Computed values

CdTi(BO3)2 in R-3, no. 148 by r²SCAN => mean atomic volume 10.1 Å³/atom
Na3O(CN) in P4mm, no. 99 by HSE06+D3 => mean atomic volume 14.5 Å³/atom
Mg3CuIn2 in P4/mmm, no. 123 by r²SCAN => mean atomic volume 20.2 Å³/atom
NaCaP in Pnma, no. 62 by GGA-PBEsol => mean atomic volume 22.3 Å³/atom
Cs3CuPdS4 in Cmcm, no. 63 by r²SCAN => mean atomic volume 31.8 Å³/atom
PtTe in R3m by r²SCAN+rVV10 => mean atomic volume 22.3 Å³/atom; vs experiment: PtTe (P63/mmc): volume 19.93 Å³/atom (diffraction)
YPd2 in I4/mmm, no. 139 by r²SCAN => mean atomic volume 19.0 Å³/atom
CeThO4 in R-3m, no. 166 by r²SCAN => mean atomic volume 14.0 Å³/atom